formula; symmetry; case; theory; remark; result; expt.
NbO; No. 221; under uniaxial strain of +1% in the [111] direction; PET-OMat-S (machine-learned potential); -; "E_strain 1.053 meV per atom; uniaxial stress (tension positive) 2.552 GPa"; -
Al2MoTi3; No. 164; -; RPA@r2SCAN; -; E_form -0.4 eV atom⁻¹; -
MgZn2As2; P-3m1; on the lattice of MgZn2P2; SevenNet-l3i5 (machine-learned potential); -; lowest zone-centre optic mode frequency (negative when imaginary) 64.68 cm-1; -
Ta2CrMn3; R-3m; -; WC; doubtful: it includes the strain energy of another functional's geometry; E_form -0.2 eV atom⁻¹; -
PtSi2Ti2; No. 127; -; HSE06 hybrid DFT; -; computed band gap 0.0 eV; -
LiAgS; Pmn21; -; PET-OMAD-S (machine-learned potential); -; V/N 17 Å3/atom; -
AlTa2Zr3; No. 65; -; DFT (PBEsol); doubtful: the cell and its end members may not have kept one structure; energy of mixing ΔE_mix (reference states: Ta5Al and Zr5Al, both in space group Cmmm) 94.16 meV per atom; -
MgRh2Ta; No. 123; same cell size and shape as MgWRh2; PBEsol+DMFT; -; "largest long-lived d-shell local moment in the paramagnetic state 0.044 μ_B; largest instantaneous d-electron local moment 1.156 μ_B; quasiparticle mass enhancement 1.049"; -
FeO; No. 131; same cell size and shape as CuO; LDA+U; "doubtful; without LO-TO splitting"; highest-frequency Γ mode without LO–TO splitting 786 cm-1; unstrained FeO (rock salt, Fm-3m): highest zone-centre phonon 320 cm⁻¹ (inelastic neutron scattering)
Co2CrNi2; No. 12; -; DFT (PBEsol); doubtful; bulk elastic modulus 239 GPa; -
MgZn3Te4; P-43m; -; r2SCAN meta-GGA; -; ω_max(Γ) of the simulation cell 278.9 cm-1; -
LaRbS2; No. 160; -; DFT (PBEsol); -; computed minimum direct band gap 2.821 eV; -
Mo2SbTi; No. 131; -; DFT (PBEsol); -; "stiffness matrix element C33 353.2 GPa; stiffness matrix element C44 91.45 GPa; isotropic Poisson ratio (VRH) 0.284; vL (polycrystal) 6.100 km s⁻¹; S-wave velocity of the polycrystalline material 3.349 km s⁻¹; elastic Debye temperature θD 438.8 K"; -
Al4Co3Ru; No. 123; -; r2SCAN meta-GGA; -; near-Fermi-level density of states (DOS, window half-width ≈ 0.2 eV) 0.309 states/eV per atom; -
SrAl2S4; I422; -; DFT (PBEsol); -; static k value 9; -
MgP4; No. 14; -; AM05; -; V/N 19 Å3/atom; volume 19.46 Å³/atom (diffraction)
AlGa2InP4; No. 8; -; DFT (PBEsol); -; V/N 22 Å3/atom; -
PbRb2S4Th; No. 10; -; DFT (PBEsol); -; elastic Debye temperature θD 219.8 K; -
Lu2S; P4/nmm; -; MACE-MPA-0 (machine-learned potential); -; V/N 23 Å3/atom; -
C4Cr2SiV; No. 156; -; r2SCAN meta-GGA; -; near-Fermi-level density of states (DOS, window half-width ≈ 0.2 eV) 0.376 states/eV per atom; -
Au2Mn; No. 12; -; HISS; -; computed band gap 0.0 eV; -
AgAlHg2Se4; No. 121; -; SOGGA; doubtful: the gap is so narrow that the bands may be crossed or inverted; computed band gap 0.0 eV; -
PdNiSn2; P4/mmm; -; DFT (PBEsol); -; bulk elastic modulus 122 GPa; -
RbN3; R-3m; -; WC; without LO-TO splitting; highest-frequency Γ mode without LO–TO splitting 2053 cm-1; RbN3 (I4/mcm): highest zone-centre phonon 2008 cm⁻¹ (infrared)
GaO5SSbZn2; No. 1; -; DFT (PBEsol); -; computed band gap 0.5 eV; -
KZnAuSe2; Cmme; -; r2SCAN+D3(BJ); -; E_form -0.8 eV atom⁻¹; -
NiRh2Sc; No. 123; -; BEEF-vdW; -; V/N 15 Å3/atom; -
AgCu3; No. 139; same cell size and shape as Pd3Ag; DFT (PBEsol); -; "near-Fermi-level density of states (DOS, window half-width ≈ 0.2 eV) 0.319 states/eV per atom; Fermi velocity averaged over the Fermi surface 10.49 10⁵ m/s; isotropically averaged Drude plasma energy 8.251 eV; basal-plane Drude plasma energy ħω_p 8.163 eV; direction-averaged ρλ 8.030 10⁻¹⁶ Ω m²; basal-plane ρλ 8.157 10⁻¹⁶ Ω m²"; -
Ga2In2PSb3; No. 156; under uniaxial strain of -0.8% in the [0001] direction; r2SCAN meta-GGA; -; mean transverse strain ε_trans 0.173 %; -
F6HfHg; No. 148; -; DFT (PBEsol); -; computed band gap 3.7 eV; -
Cu2GeP2SiZr2; No. 115; -; PET-MAD-S 1.6 (machine-learned potential); -; "stiffness matrix element C44 84.05 GPa; isotropic Poisson ratio (VRH) 0.228; vL (polycrystal) 6.099 km s⁻¹; S-wave velocity of the polycrystalline material 3.620 km s⁻¹; elastic Debye temperature θD 478.9 K"; -
BeS4TeZn4; No. 160; under uniaxial strain of -2.4% in the [11-20] direction; HSE06 hybrid DFT; -; lowest zone-centre optic mode frequency (negative when imaginary) 37.73 cm-1; -